DFT results

ordered Ga0.25Al0.75N in P21, Ge substituting for Al (Ge_Al) (site 2 of 3), 1/12 substitution / LDA / calculated largest E_g near the Fermi energy: 3.170 eV / calculated E_LUMO − E_HOMO: 0.000 eV [lab value: Ga0.25Al0.75N (alloy, P63mc): band gap 5.2 eV (film, doped, 295 K, photoluminescence)]